First-principles data

## Na₂SeO₄ (sodium selenate) (Cmcm), uniaxial strain ε = -0.75% along [010]
LDA results
theoretical smallest direct gap: 3.410 eV

## Co₂Ru₄Ni₆Cu₃ (C2/m), uniaxial strain ε = -0.75% along [010]
N12 results
net magnetic moment: 0.12 μB per atom

## CaSO₃ (calcium sulfite) (P2₁/c)
GGA-PBEsol results
density: 3.080 g/cm³
mean distance to the nearest neighbour: 1.699 Å
lattice constant a: 6.191 Å
lattice constant b: 6.650 Å
lattice constant c: 7.910 Å
β of the conventional cell: 127.3 °

## LiMoPO (Pmma), biaxially strained by -1.2% in the (100) plane
GGA-PBEsol results
volume: 13.8 Å³ per atom

## CsIO₃ (cesium iodate) (R3m), (0001) biaxial strain, ε_∥ = -2.4%, ε_⊥ = 0
HSE06@PBE results
theoretical band gap: 3.88 eV
experiment: unstrained CsIO3 (R3m): band gap 4.2 eV (powder)

## Y₃FeIn₅ (P-62m)
PBEsol+SOC results
remark: not the ground state
density of states within about 0.2 eV of the Fermi level: 0.830 states/eV per atom
largest spin moment on one atom: 1.763 μB
largest orbital moment on one atom, in size: 0.175 μB

## NbCoCu4 (F-43m), +1.5% biaxial strain in the (001) plane
HSE results
theoretical band gap: 0.00 eV

## MnCoSi (P-62m)
GGA-PBEsol results
density of states within about 0.2 eV of the Fermi level: 0.750 states/eV per atom
spin polarisation near the Fermi level: -15.06 %
largest spin moment on one atom: 2.719 μB
experiment: MnCoSi (Pnma): ordered moment 2.2 μB (for Mn, roughly, in the non-collinear state)

## BaAlBO₃F₂ (P6₃/m), at a pressure of 12 GPa
LMBJ results
mean electron effective mass: 1.11 electron masses

## SrAuSn3 (I4mm)
r²SCAN results
density of states within about 0.2 eV of the Fermi level: 0.262 states/eV per atom

## Ta₄VB₆ (Cmmm)
GGA-PBEsol results
volume: 10.2 Å³ per atom

## CaSc2SiO6 (Cc)
GGA-PBEsol results
formation energy: -3.28 eV per atom